According to MS2, cesium chloride (CsCl) (Pm-3m, No. 221) (remark: without LO-TO splitting) has a highest Γ-point phonon frequency of 93 cm⁻¹. Measurements on CsCl (Pm-3m) find a highest zone-centre phonon of 101 cm⁻¹ (film, far-infrared transmission).

At the PW91 level, CoSbS (P213) (-2.4% biaxial strain in the (001) plane) (remark: without LO-TO splitting) shows a highest Γ-point phonon frequency of 356 cm⁻¹.

According to DFT (LDA), TiW (Cmmm) (remark: without LO-TO splitting) has a highest Γ-point phonon frequency of 244 cm⁻¹.

According to SevenNet-l3i5 (machine-learned potential), In2GaPAs2 (P3m1, No. 156) (under uniaxial strain of +1% in the [0001] direction) (remark: without LO-TO splitting) has a highest Γ-point phonon frequency of 326 cm⁻¹.

At the DFT-PBEsol level, K2ClBr (R-3m) (+0.5% biaxial strain in the (0001) plane) (remark: without LO-TO splitting) shows a highest Γ-point phonon frequency of 147 cm⁻¹.

At the DFT (LDA) level, germanium (Ge) (remark: without LO-TO splitting) shows a highest Γ-point phonon frequency of 296 cm⁻¹. Experimentally, Ge (Fd-3m) has a highest zone-centre phonon of 300 cm⁻¹ (at room temperature, by Raman spectroscopy, on intrinsic Ge).

According to DFT-r2SCAN, ordered Si0.5Ge0.5 (Pmm2, No. 25) ((001) in-plane biaxial strain of +3%) (remark: without LO-TO splitting) has a highest Γ-point phonon frequency of 458 cm⁻¹. In the lab, Si0.5Ge0.5 (diamond-type random alloy, Fd-3m) shows a highest zone-centre phonon of 490 cm⁻¹ (film, 300 K, Raman scattering).

According to PET-OMAD-S (machine-learned potential), an isolated sheet of AgP2BiSe6 (remark: without LO-TO splitting) has a highest Γ-point phonon frequency of 439 cm⁻¹.